DFT results

* CrAu2 [Pnma]: DFT (r2SCAN) heat of formation -0.10 eV atom⁻¹
* rhombohedral CrCl3 [R-3], u: 7.1, double counting: following, kelvin: 1200: PBEsol+DMFT at 1200 K with U = 7.1 eV, paramagnetic calculated paramagnetic-phase band gap from dynamical mean-field theory 2.1 eV, maximum persistent local magnetic moment along one axis in the paramagnetic state (DMFT) 3.1 μB, maximum root-mean-square z component of the instantaneous local moment in DMFT 3.22 μB; vs experimental value: CrCl3 (R-3): optical gap = 1.76 eV (single crystal, low-temperature absorbance)
* Sr4CrOsTc2O12 [Cm]: DFT (r2SCAN) D_calc 6.41 g/cm3
* Cr3MnSi2B4 [Pmm2]: DFT-PBE heat of formation -0.40 eV atom⁻¹
* KBCl4 (potassium tetrachloroborate) [Ama2]: DFT-PBE D_calc 1.81 g/cm3, E_compound − E_competing phases -33 meV/atom, atomisation energy per atom 3.51 eV atom⁻¹
* As2F4 [Pnnm]: r2SCAN+D4 net spin moment 0.00 μB per atom
* CsSr2Cl5 [I-4m2]: r2SCAN+rVV10 net spin moment 0.00 μB per atom
* HfTi2O6 [C2/m]: r2SCANh calculated electronic band gap 3.88 eV
* LiCeNi4As4 [Pmma]: DFT (r2SCAN) net spin moment 0.00 μB per atom
* AgPbTe2 [R-3m]: DFT-PBE D_calc 8.01 g/cm3, E_compound − E_competing phases 65 meV/atom, atomisation energy per atom 2.74 eV atom⁻¹, Fermi-level density of states 0.71 per eV per atom
* Bi2MgTe4 [P3m1]: r2SCAN+rVV10 net spin moment 0.00 μB per atom
* TlPtO3 [C2/m]: rev-vdW-DF2 heat of formation -0.65 eV atom⁻¹
* NaTaS2 [P63/mmc]: DFT (r2SCAN) D_calc 6.33 g/cm3, atomisation energy per atom 5.10 eV atom⁻¹
* Cs2LiCo(CN)6 [Fm-3m]: r2SCAN+rVV10 calculated electronic band gap 4.83 eV
* Mg3IBr5 [P31m]: r2SCAN+rVV10 heat of formation -1.62 eV atom⁻¹
* NiPd2S6 [P21/c]: r2SCAN+rVV10 heat of formation -0.33 eV atom⁻¹